In experiments on unstrained FeGe (P6/mmm), the ordered moment is 1.6 μB (single crystal, for Fe, 4.2 K, single-crystal neutron diffraction). Within WC, hexagonal FeGe (P6/mmm) (-2.4% uniaxial deformation along [1-100]) is found to have a density of states within about 0.2 eV of the Fermi energy of 0.791 states/eV per atom, a spin polarisation in the vicinity of the Fermi level of -48.76 % and a highest spin moment of any atom of 1.583 μ_B.
Within r²SCAN+SOC, BaAu2P4 (Immm) (on the lattice of BaNi2P4) is found to have a density of states within about 0.2 eV of the Fermi energy of 0.321 states/eV per atom.
IrCo2GeSi2 (P4mm) was studied in DFT (LDA), where its density of states within about 0.2 eV of the Fermi energy equals 0.639 states/eV per atom.
Within vdW-DF2, Mg3Pd2Cu (P4/mmm) is found to have a density of states within about 0.2 eV of the Fermi energy of 0.380 states/eV per atom.
In5N2P2As (R3m) was studied in TASK, where its density of states within about 0.2 eV of the Fermi energy equals 0.061 states/eV per atom.
TaPtSe3Te (Cm) (ε_biax = -1.2% in the (100) plane) was studied in vdW-DF-cx (remark: doubtful: the average over energy may be far from the value at the Fermi level itself, and can even change the other way), where its density of states within about 0.2 eV of the Fermi energy equals 0.579 states/eV per atom.
HfTiGa2 (P4/mmm) was studied in DFT-HSE06, where its density of states within about 0.2 eV of the Fermi energy equals 0.469 states/eV per atom and its Fermi velocity averaged over the Fermi surface equals 6.232 10⁵ m/s.
Within DFT (LDA), ZrS (P4/nmm) is found to have a density of states within about 0.2 eV of the Fermi energy of 0.652 states/eV per atom.
Si5CGe4 (R3m) (-1% uniaxial deformation along [0001]) was studied in WC, where its density of states within about 0.2 eV of the Fermi energy equals 0.071 states/eV per atom.
Within DFT-HSE06, Hf2TaAu (P4/mmm) (remark: doubtful: it relaxed to a cell whose proportions differ from the given one's by over 8%) is found to have a density of states within about 0.2 eV of the Fermi energy of 0.485 states/eV per atom and a Fermi velocity averaged over the Fermi surface of 5.658 10⁵ m/s.
Within DFT (LDA), PdIn2 (I4/mcm) (ε_biax = -1.6% in the (100) plane) is found to have a density of states within about 0.2 eV of the Fermi energy of 0.390 states/eV per atom.
Within DFT (LDA), Sn4SiGe3 (P3m1) is found to have a density of states within about 0.2 eV of the Fermi energy of 0.043 states/eV per atom.
Within WC, Cd2Zn3 (P-3m1) is found to have a density of states within about 0.2 eV of the Fermi energy of 0.234 states/eV per atom.
Within DFT-PBEsol, Ti4C2SbP (P-6m2) is found to have a density of states within about 0.2 eV of the Fermi energy of 0.487 states/eV per atom, a VRH shear modulus G of 98.64 GPa, a modulus of elasticity (Hill average) of 248.1 GPa, an elastic stiffness coefficient c11 of 272.3 GPa, an elastic stiffness coefficient c12 of 124.1 GPa and an elastic stiffness coefficient c13 of 107.4 GPa.
BiSbTe (C2/m) (under 1 GPa pressure) was studied in r²SCAN+D3(BJ), where its density of states within about 0.2 eV of the Fermi energy equals 0.131 states/eV per atom.
CoMn (Pm-3m) was studied in DFT-HSE06, where its density of states within about 0.2 eV of the Fermi energy equals 0.824 states/eV per atom, its spin polarisation in the vicinity of the Fermi level equals -70.57 % and its highest spin moment of any atom equals 4.018 μ_B.
Ag2Si (P4/nmm) was studied in HSE12s, where its density of states within about 0.2 eV of the Fermi energy equals 0.326 states/eV per atom.
ZrHfSe2Te2 (P2/m) was studied in r²SCAN+rVV10+SOC, where its density of states within about 0.2 eV of the Fermi energy equals 0.117 states/eV per atom.
Within DFT-HSE06, NbW (P4/nmm) is found to have a density of states within about 0.2 eV of the Fermi energy of 0.501 states/eV per atom and a Fermi velocity averaged over the Fermi surface of 8.787 10⁵ m/s.
Within HSEsol, ZrPtPdZn (Imm2) is found to have a density of states within about 0.2 eV of the Fermi energy of 0.465 states/eV per atom and a Fermi velocity averaged over the Fermi surface of 6.207 10⁵ m/s.
Within DFT-PBEsol, MoRu2 (Cmcm) is found to have a density of states within about 0.2 eV of the Fermi energy of 0.989 states/eV per atom.
LaYPd2 (Fm-3m) (using the LaYAg2 cell parameters) was studied in MS-B86bl, where its density of states within about 0.2 eV of the Fermi energy equals 0.690 states/eV per atom and its Fermi velocity averaged over the Fermi surface equals 5.777 10⁵ m/s.
VAu3 (P4/mmm) was studied in mBEEF (remark: not the ground state; doubtful), where its density of states within about 0.2 eV of the Fermi energy equals 0.797 states/eV per atom and its Fermi velocity averaged over the Fermi surface equals 4.197 10⁵ m/s.
PtV2S4Se2 (C2/m) was studied in vdW-DF-C09, where its density of states within about 0.2 eV of the Fermi energy equals 0.221 states/eV per atom.
AuF2 (Cmce) (-1% uniaxial strain along [001]) was studied in HISS, where its density of states within about 0.2 eV of the Fermi energy equals 0.320 states/eV per atom.
V4N2AsSb (P-6m2) was studied in mBEEF, where its density of states within about 0.2 eV of the Fermi energy equals 0.824 states/eV per atom.
Within DFT-HSE06, L12 CrNi3 (Pm-3m) (+2% uniaxial strain along [001], other dimensions held) is found to have a density of states within about 0.2 eV of the Fermi energy of 0.612 states/eV per atom, a spin polarisation in the vicinity of the Fermi level of 0.79 % and a highest spin moment of any atom of 3.282 μ_B.
Zr3In2Si (P4/mmm) (using the Zr3In2Al cell parameters) was studied in DFT (LDA), where its density of states within about 0.2 eV of the Fermi energy equals 0.580 states/eV per atom.
AgCu2Ga (P4/mmm) (using the RhCu2Ga cell parameters) was studied in DFT-PBEsol, where its density of states within about 0.2 eV of the Fermi energy equals 0.276 states/eV per atom and its Fermi velocity averaged over the Fermi surface equals 10.89 10⁵ m/s.
TaRu5 (P-62m) was studied in r²SCAN+rVV10, where its density of states within about 0.2 eV of the Fermi energy equals 1.003 states/eV per atom.
Within DFT (LDA), AuAl (P-6m2) is found to have a density of states within about 0.2 eV of the Fermi energy of 0.285 states/eV per atom and a Fermi velocity averaged over the Fermi surface of 11.49 10⁵ m/s.
Within r²SCAN+SOC, Ti4ZrCu (P4/mmm) is found to have a density of states within about 0.2 eV of the Fermi energy of 0.941 states/eV per atom.